{"compound": "WMo3S6Se2", "space_group": "Pmm2", "system": "neutral S vacancy (next to 1 Mo and 2 W), 24-atom cell", "method": "r2SCAN+D3(BJ)", "mean outward displacement of first-shell atoms from the defect site [Å]": -0.034, "largest host-atom relaxation distance [Å]": 0.051}
{"compound": "WMoS2Se2", "space_group": "Cm", "system": "2D sheet, 1 ML", "method": "DFT (LDA)", "ionization potential [eV]": 5.7}
{"compound": "(100) BaAg2As2 surface", "space_group": "I4/mmm", "system": "9.0-Å-thick slab", "method": "DFT (PBE)", "density of electronic states g(E) within roughly 0.2 eV on either side of the Fermi level [states/eV per atom]": 0.218}
{"compound": "CaSb2", "space_group": "P21/m", "method": "DFT (PBE)", "enthalpy of formation [eV/atom]": -0.6}
{"compound": "Nb2CAl", "space_group": "R-3m", "system": "Ga incorporated on the Al sublattice (Ga_Al), Ga doping level: 25%", "method": "MS2", "density of electronic states g(E) within roughly 0.4 eV on either side of the Fermi level [states/eV per atom]": 0.515}
{"compound": "(10-10) NbSiC2 surface", "space_group": "P63mc", "system": "8.2-Å-thick slab", "method": "DFT (r2SCAN)", "vacuum work function [eV]": 3.9}
{"compound": "(100) In3GaTe2Se2 surface", "space_group": "C2", "system": "4.1-Å-thick slab", "method": "DFT (LDA)", "remark": "doubtful: the cells may differ in a second way, such as a distortion that only some of them made, so their differences needn't come from the stated change", "calculated energy gap [eV]": 1.4}
{"compound": "NaBi", "system": "film with its surfaces parallel to the (110) planes, film thickness ~12 Å, {100}-oriented with respect to the parent cubic axes, Cd in place of the outermost Na", "method": "DFT (PBEsol)", "vacuum work function [eV]": 4.4}
{"compound": "Mn2Co21B6", "space_group": "Fm-3m", "system": "neutral Mn-on-Co antisite defect (Mn_Co) (12-fold site), 29-atom supercell, elemental reference states", "method": "DFT (PBEsol)", "remark": "doubtful: it includes the strain energy of another functional's geometry", "formation enthalpy [eV]": 0.0}
{"compound": "(100) Ga4AlP4As surface", "space_group": "Imm2", "system": "3.9-Å-thick slab", "method": "MS2", "CBM depth below vacuum [eV]": 3.7}
{"compound": "(11-20) LaRu3SiSb surface", "space_group": "P-6m2", "system": "11.5-Å-thick slab", "method": "DFT (PBEsol)", "vacuum work function [eV]": 4.1}
{"compound": "LaAlO3", "space_group": "Imma", "system": "neutral missing O atom (V_O) (site 1 of 2), 40-site supercell", "method": "DFT (PBEsol)", "mean outward displacement of first-shell atoms from the defect site [Å]": 0.000, "largest host-atom relaxation distance [Å]": 0.087}
{"compound": "Na3BN2", "space_group": "P21/c", "system": "neutral native B interstitial (B_i), 24-site supercell", "method": "TPSS", "total spin magnetic moment of the cell [μ_B]": 1, "largest on-site spin moment [μ_B]": 0.158}
{"compound": "L12 CoPd3", "experimental value": "CoPd3 (alloy, Fm-3m): ordered moment = 2 μB (for Co, neutron diffuse scattering)", "method": "DFT (PBEsol)", "density of electronic states g(E) within roughly 0.4 eV on either side of the Fermi level [states/eV per atom]": 1.434, "spin polarization P close to the Fermi level [%]": -59.52, "largest on-site spin moment [μ_B]": 2.031, "direction-averaged Drude plasma frequency [eV]": 6.398, "ρ × λ (directional average) [10⁻¹⁶ Ω m²]": 5.774, "ΔE_mix vs. Fm-3m Pd and Fm-3m Co [meV/atom]": 55.55}
{"compound": "Sn3GeSe8", "space_group": "P2/m", "system": "sheet, 1 layer", "method": "revPBE+D3(BJ)", "remark": "doubtful: it includes the strain energy of another functional's geometry", "enthalpy of formation [eV/atom]": -0.2}
{"compound": "NbGe2", "space_group": "P3212", "system": "neutral Nb-on-Ge antisite defect (Nb_Ge), 27-atom simulation cell, Ge-rich chemical potentials", "method": "DFT (PBEsol)", "formation enthalpy [eV]": 2.6}